First-principles data

At the r2SCAN level, zinc blende ZnTe (at p = 1 GPa) shows a volume of 27.7 Å3/atom. In the lab, ZnTe (F-43m) at ambient pressure shows a volume of 28.08 Å³/atom (diffraction).
At the PBEsol level, orthorhombic Cu1 Ga1 O4 Si1 [I212121] (at p = 3 GPa) shows a volume of 11.0 Å3/atom.
At the PBEsol level, monoclinic Ag9 In2 Sn1 [P2/m] shows a volume of 17.9 Å3/atom.
According to vdW-DF-C09, wurtzite CdSe [P63mc] (-0.75% biaxial strain in the (0001) plane) has a volume of 27.8 Å3/atom. As measured, unstrained CdSe (P63mc) has a volume of 28.05 Å³/atom (diffraction).